Calculated properties

| Crystal | Symmetry | Case | Functional | Result | experiment |
|---|---|---|---|---|---|
| MgZn2Te3 | P-4m2 | - | DFT (PBEsol) | a-axis length 4.362 Å; c 18.71 Å | - |
| lithium nitrate (LiNO3) | R-3c | - | DFT (r2SCAN) | a-axis length 4.677 Å; c 14.96 Å | a = 4.68, c = 15.23 Å (G0_1 type) |
| GeSiO4 | Cmmm | - | DFT (r2SCAN) | a-axis length 6.045 Å; b-axis length 6.111 Å; c 2.770 Å | - |
| Ba2InBi | Amm2 | - | DFT (PBE) | a-axis length 4.890 Å; b-axis length 5.314 Å; c 12.97 Å; density 5.899 g/cm³; nearest-neighbor distance averaged over all atoms 3.429 Å; minimum nearest-neighbour distance 3.175 Å | - |
| C15 ZrFe2 | - | cobalt substituting for iron (CoFe), 1-in-16 replacement | DFT (PBEsol) | a-axis length 6.923 Å; average nearest-neighbor distance at the 6-coordinate dopant site 2.451 Å; volumetric strain based on volume per atom -0.252 % | - |
| YLuTa2O8 | P2 | titanium substituting for tantalum (TiTa) (site 2 of 2), 1-in-4 replacement | DFT (PBEsol) | a-axis length 5.041 Å; b-axis length 5.331 Å; c 5.245 Å; average nearest-neighbor distance at the 6-coordinate dopant site 2.020 Å; volumetric strain based on volume per atom -1.269 % | - |
| TiTa2Nb2N5 | C2/m | O substituting for N (next to 2 Nb, 3 Ta and 1 Ti), 20% O | DFT (PBEsol) | a-axis length 9.804 Å; b-axis length 4.313 Å; c 6.899 Å; average nearest-neighbor distance at the 6-coordinate dopant site 2.291 Å; volumetric strain based on volume per atom 0.927 % | - |
| VNbAs2Br2 | - | sheet | DFT (PBEsol) | a-axis length 3.378 Å; b-axis length 5.835 Å; nearest-neighbor distance averaged over all atoms 2.513 Å; out-of-plane distance between the outermost atoms 3.368 Å; mean bond length at the Nb site for 6-fold coordination 2.607 Å | - |
| dicesium trisulfide (Cs2S3) | Cc | selenium substituting for sulfur (SeS) (4-fold site), 1-in-18 replacement | DFT (PBEsol) | a-axis length 7.569 Å; b-axis length 10.99 Å; c 7.971 Å; average nearest-neighbor distance at the 2-coordinate dopant site 2.237 Å; volumetric strain based on volume per atom 0.130 % | - |
| orthorhombic MgGeN2 | Pna21 | O substituting for N (site 2 of 2), 1 in 16 | DFT-LDA | a-axis length 5.491 Å; b-axis length 6.579 Å; c 5.175 Å; average nearest-neighbor distance at the 4-coordinate dopant site 2.003 Å; volumetric strain based on volume per atom 1.275 % | - |
| Zn3Al2SnO8 | Cm | Pb substituting for Al (site 2 of 2), 1 in 4 | DFT (r2SCAN) | a-axis length 17.32 Å; b-axis length 3.250 Å; c 5.709 Å; average nearest-neighbor distance at the 5-coordinate dopant site 2.191 Å; volumetric strain based on volume per atom 6.778 % | - |
| titanium dioxide (TiO2) | P3121 | - | DFT (r2SCAN) | a-axis length 5.710 Å; c 6.273 Å; density 2.247 g/cm³; nearest-neighbor distance averaged over all atoms 1.808 Å; minimum nearest-neighbour distance 1.808 Å | TiO2 (tetragonal): density = 4.25 g/cm³ (theoretical (fully dense)) |
| SrAuSi3 | I4mm | at a (001) biaxial strain of +0.75%, indices referred to the ordered structure's axes | DFT (PBEsol) | a-axis length 4.413 Å; c 9.830 Å | unstrained SrAuSi3 (I4mm): a = 4.409, c = 9.947 Å |
| CaY2Te4 | P2/m | - | DFT (PBEsol) | a-axis length 7.419 Å; b-axis length 4.336 Å; c 7.610 Å; density 5.193 g/cm³; nearest-neighbor distance averaged over all atoms 3.035 Å; cell angle beta (conventional cell) 108.0 deg | - |
| WGeSi | I4mm | - | DFT (PBE) | a-axis length 3.287 Å; c 8.082 Å; density 10.82 g/cm³; nearest-neighbor distance averaged over all atoms 2.647 Å; minimum nearest-neighbour distance 2.644 Å | - |
| In2AlSb3 | I-4m2 | - | DFT (r2SCAN) | a-axis length 4.546 Å; c 19.27 Å; density 5.184 g/cm³; nearest-neighbor distance averaged over all atoms 2.763 Å; minimum nearest-neighbour distance 2.706 Å | - |
| Ag2ZnSiO4 | Pc | gallium substituting for silicon (GaSi), 1-in-4 replacement | DFT (r2SCAN) | a-axis length 5.428 Å; b-axis length 5.528 Å; c 8.746 Å; average nearest-neighbor distance at the 4-coordinate dopant site 1.849 Å; volumetric strain based on volume per atom 0.827 % | - |
| Pb3Sn2Se2Te3 | C2 | - | DFT (PBEsol) | a-axis length 7.659 Å; b-axis length 22.11 Å; c 4.406 Å; density 7.617 g/cm³; nearest-neighbor distance averaged over all atoms 3.065 Å; mean bond length at the Se site for 6-fold coordination 3.068 Å | - |
| SnZnSe2 | R3m | - | PBE+D3(BJ) | a-axis length 3.977 Å; c 23.41 Å | - |
| TiPtSi | Pnma | - | DFT (r2SCAN) | a-axis length 6.357 Å; b-axis length 3.794 Å; c 7.351 Å | a = 6.335, b = 3.801, c = 7.336 Å (powder XRD, on the paper's own axes) |
| In2GaAlN4 | Cm | - | DFT (PBE) | a-axis length 12.37 Å; b-axis length 3.360 Å; c 5.871 Å; density 5.884 g/cm³; nearest-neighbor distance averaged over all atoms 1.993 Å; cell angle beta (conventional cell) 117.8 deg | - |
| LiFeP | P4/nmm | chlorine substituting for phosphorus (ClP), 1-in-8 replacement | DFT (PBEsol) | a-axis length 3.658 Å; c 5.780 Å; average nearest-neighbor distance at the 4-coordinate dopant site 2.147 Å; volumetric strain based on volume per atom -0.220 % | - |
| Al4PAsSb2 | R3m | - | DFT (PBE) | a-axis length 4.190 Å; c 41.13 Å | - |
| nickel orthotellurate (Ni3TeO6) | R3 | - | DFT (PBEsol) | a-axis length 5.068 Å; c 13.74 Å | a = 5.103, c = 13.755 Å (diffraction) |